Calculated properties

Compound, Space group, System, Method, Remark, Result, observed
rock-salt SrS, Fm-3m, -, G0W0 with the Bethe-Salpeter equation (from r²SCAN), "estimated for the indirect exciton, with the direct one at 4.60 eV", calculated E_g^opt (G0W0+BSE) 4.07 eV, band gap 4.1 eV
Cd4Ta2O9, P-3c1, -, HSE, -, calculated band gap 3.88 eV, -
Ba2VS4, P21/m, -, r²SCAN+rVV10, the magnetic order is undecided, net magnetization 0.14 μB/atom, -
Ca₇CrSn₄Se₁₆, C2/m, -, HSEsol, -, heat of formation -1.30 eV per atom, -
SrInGeH, P3m1, (11-20) facet, r²SCAN, -, surface energy γ 0.78 J/m^2, -
Cs3Ta(O2)4, I-42m, (213) surface, r²SCAN, may be polar, surface energy γ 0.35 J/m^2, -
Mn₅Zn₂Si, I4/mmm, -, r²SCAN, -, heat of formation -0.13 eV per atom, -
Mg₄NiO₄(OH)₂, P-3m1, -, r²SCAN+U+rVV10, -, exfoliation energy (E_exf) 40.4 meV Å⁻², -
ordered InSb₀.₁₂₅As₀.₈₇₅, F-43m, Gaᵢ, "the study of a defect (r²SCAN+rVV10, against HSE06's band edges)", -, "ΔE_f of the defect at midgap under optimal growth conditions for its formation 1.42 eV; ΔE_f of the interstitial (E_F at mid-gap, μ of the pure element) 1.26 eV", -
SmRhZn, Pnma, -, r²SCAN, 4f moments left out, net magnetization 0.00 μB/atom, -
Cu₂BeGeTe₄, I-4, (100) facet, RPBE, -, H adsorption energy (RPBE) 0.34 eV, -
Sc₃GaC, Pm-3m, (100) facet, r²SCAN, "on the Sc2C side of (100), with the saddle 1.76 eV below the gas", r²SCAN barrier height E_b for dissociative chemisorption of gaseous N₂ 0.00 eV, -
Sc₆RuTe₂, Amm2, spin polarization neglected, r²SCAN, -, heat of formation -0.79 eV per atom, -
Er4Zr3O12, P-1, Ta on Zr's site, the study of a defect in HSE06 (with r²SCAN's lattice and size correction), 4f levels left out, "depth of the defect donor level from the conduction band edge (HSE06 hybrid functional) 1.06 eV; HSE06 acceptor ionisation energy of the defect, measured from the top of the valence band 5.32 eV; deepest defect energy level above the VBM or below the CBM, whichever is closer (DFT-HSE06) 1.06 eV", -
Ti₂Sn₃O₁₀, Cmm2, -, r²SCAN, -, V/N 11.4 A^3/atom, -
BiCu₄Al₇O₁₆, P2/m, -, r²SCAN+U, -, heat of formation -2.35 eV per atom, -